Within DFT-PBEsol, Be3CdS3Se [R3m] (on the lattice of Be3ZnS3Se) is found to have a minimum optical phonon frequency ω_min at the Γ point (imaginary modes negative) of 31.26 1/cm, a direction-averaged optical dielectric constant of 6.228 and a static refractive index n(0) averaged over directions of 2.495. magnesium mercury oxide (Mg₂Hg₃O₅) [Imm2] was studied in SevenNet-l3i5 (machine-learned potential), where its minimum optical phonon frequency ω_min at the Γ point (imaginary modes negative) equals 19.40 1/cm. lead zinc selenide (Pb₂ZnSe₃) [Immm] was studied in PET-OMat-S (machine-learned potential), where its minimum optical phonon frequency ω_min at the Γ point (imaginary modes negative) equals -102.8 1/cm. Within PET-MAD-S 1.6 (machine-learned potential), silver tungsten oxide (AgWO₃) [Pm-3m] is found to have a minimum optical phonon frequency ω_min at the Γ point (imaginary modes negative) of 95.30 1/cm. A freestanding sheet of germanium carbide (uniaxial Δa/a0 = +1.6% at fixed transverse dimensions, with a the shortest lattice vector) was studied in GFN1-xTB (tight binding), where its minimum optical phonon frequency ω_min at the Γ point (imaginary modes negative) equals 236.5 1/cm. potassium sulfide [Fm-3m] was studied in r2SCAN+D3(BJ), where its minimum optical phonon frequency ω_min at the Γ point (imaginary modes negative) equals 134.4 1/cm. TiSiC₂ [P3m1] (under biaxial strain of -1% in the (0001) plane) was studied in DFT-PBEsol, where its minimum optical phonon frequency ω_min at the Γ point (imaginary modes negative) equals 79.39 1/cm. Within PET-OMat-S (machine-learned potential), YSc2Ga3N6 [C2] is found to have a minimum optical phonon frequency ω_min at the Γ point (imaginary modes negative) of -110.1 1/cm. Within DFT-PBEsol, Heusler FeCo₂In is found to have a minimum optical phonon frequency ω_min at the Γ point (imaginary modes negative) of 180.1 1/cm. hafnium titanium tantalum nitride (HfTi₂TaN₄) [P3m1] was studied in PET-OMAD-S (machine-learned potential), where its minimum optical phonon frequency ω_min at the Γ point (imaginary modes negative) equals 49.88 1/cm. Within DFT-r2SCAN, rutile TiO2 [P42/mnm] (+2% uniaxial strain along [001]) is found to have a minimum optical phonon frequency ω_min at the Γ point (imaginary modes negative) of 109.3 1/cm. GaAlPSb [Pmm2] was studied in DFT-PBEsol, where its minimum optical phonon frequency ω_min at the Γ point (imaginary modes negative) equals 72.74 1/cm. dhcp aluminum (at p = 6 GPa) was studied in DFT (LDA), where its minimum optical phonon frequency ω_min at the Γ point (imaginary modes negative) equals 100.3 1/cm. Within CHGNet 0.3.0 (machine-learned potential), hafnium disilicide [Fddd] is found to have a minimum optical phonon frequency ω_min at the Γ point (imaginary modes negative) of 41.52 1/cm. hexagonal lanthanum oxysulfide (under biaxial strain of +2.4% in the (10-10) plane, other dimensions fixed) was studied in DFT-PBEsol, where its minimum optical phonon frequency ω_min at the Γ point (imaginary modes negative) equals 95.96 1/cm, its direction-averaged optical dielectric constant equals 5.310 and its static refractive index n(0) averaged over directions equals 2.304. In experiments on unstrained La2O2S (P-3m1), the electronic permittivity is 4.67 and the refractive index is 2.21. Within DFT-PBEsol, gallium aluminum antimonide (GaAlSb₂) [R3m] (under biaxial strain of +2.4% in the (0001) plane) is found to have a minimum optical phonon frequency ω_min at the Γ point (imaginary modes negative) of 43.33 1/cm. Within DFT-PBE, molybdenum titanium nitride (MoTi₂N₃) [P-3m1] is found to have a minimum optical phonon frequency ω_min at the Γ point (imaginary modes negative) of 139.6 1/cm. TaNb₄ intermetallic [Fmmm] was studied in PET-OMat-S (machine-learned potential), where its minimum optical phonon frequency ω_min at the Γ point (imaginary modes negative) equals 30.30 1/cm. Ge₅OSe₄ [I4/mmm] was studied in SevenNet-l3i5 (machine-learned potential), where its minimum optical phonon frequency ω_min at the Γ point (imaginary modes negative) equals -210.9 1/cm. Within PET-MAD-S 1.6 (machine-learned potential), ZrTiSiGe [Pmmm] is found to have a minimum optical phonon frequency ω_min at the Γ point (imaginary modes negative) of -108.4 1/cm. CdI2-type platinum diselenide was studied in DFT (LDA), where its minimum optical phonon frequency ω_min at the Γ point (imaginary modes negative) equals 164.6 1/cm. Within SevenNet-l3i5 (machine-learned potential), Pt₃PdGeSi₃ [Pm] is found to have a minimum optical phonon frequency ω_min at the Γ point (imaginary modes negative) of -29.08 1/cm. Fe6Co5Ni [Pmmm] was studied in MEAM (force field), where its minimum optical phonon frequency ω_min at the Γ point (imaginary modes negative) equals 98.90 1/cm. Cu2CdPb [Fm-3m] was studied in PET-OMat-S (machine-learned potential), where its minimum optical phonon frequency ω_min at the Γ point (imaginary modes negative) equals 61.55 1/cm. trigonal Te [P3121] was studied in DFT-PBEsol, where its minimum optical phonon frequency ω_min at the Γ point (imaginary modes negative) equals 80.04 1/cm. A freestanding sheet of tantalum diselenide (uniaxial strain εyy = -2%, y in-plane and ⊥ shortest lattice vector) was studied in DFT-PBEsol, where its minimum optical phonon frequency ω_min at the Γ point (imaginary modes negative) equals 135.3 1/cm. Within DFT-PBEsol, barium strontium oxide (BaSrO₂) [P4/mmm] (at p = 6 GPa) is found to have a minimum optical phonon frequency ω_min at the Γ point (imaginary modes negative) of -74.52 1/cm and a direction-averaged optical dielectric constant of 4.198. Within DFT-PBE, anatase-type tin dioxide is found to have a minimum optical phonon frequency ω_min at the Γ point (imaginary modes negative) of 140.6 1/cm, a direction-averaged optical dielectric constant of 4.302 and a static refractive index n(0) averaged over directions of 2.074. In experiments on SnO2 (P42/mnm), the refractive index is 2 (at 589 nm). In experiments on SnO2 (rutile, P42/mnm), the electronic permittivity is 4. Within DFT (LDA), zinc aluminate [Fd-3m] (lattice fixed to that of CdAl₂O₄) is found to have a minimum optical phonon frequency ω_min at the Γ point (imaginary modes negative) of 172.1 1/cm. GeSO₃ [P2₁/m] was studied in DFT-PBEsol, where its minimum optical phonon frequency ω_min at the Γ point (imaginary modes negative) equals 79.67 1/cm, its direction-averaged optical dielectric constant equals 3.772 and its static refractive index n(0) averaged over directions equals 1.942. Within PET-MAD-S 1.6 (machine-learned potential), Tl₂ClBr [P4/mmm] is found to have a minimum optical phonon frequency ω_min at the Γ point (imaginary modes negative) of 14.24 1/cm. Within DFT-PBE, Ga₃Li intermetallic [Pm-3m] (under biaxial strain of -1.6% in the (111) plane) is found to have a minimum optical phonon frequency ω_min at the Γ point (imaginary modes negative) of 91.02 1/cm.